How well do first-principles methods describe Pb2YSbO6 (C2/c)?

### Volume
| source | value | notes |
|---|---|---|
| r2SCAN | 14.46 Å³/atom | calculated |
| HSE06 | 14.45 Å³/atom | calculated |
| r2SCAN+rVV10 | 14.28 Å³/atom | calculated |
| PBE | 14.9 Å³/atom | calculated |
| lab | 14.33 Å³/atom | 300 K, diffraction |